DFT results

Formula & Space group & Theory & Incompressibility [GPa] & experiment \\
\hline
EuPd$_3$S$_4$ & Pm-3n & r²SCAN & 106 & EuPd3S4 (cubic, charge-ordered NaPt3O4-derived, Pm-3): bulk modulus 109.7 GPa (300 K, synchrotron powder XRD) \\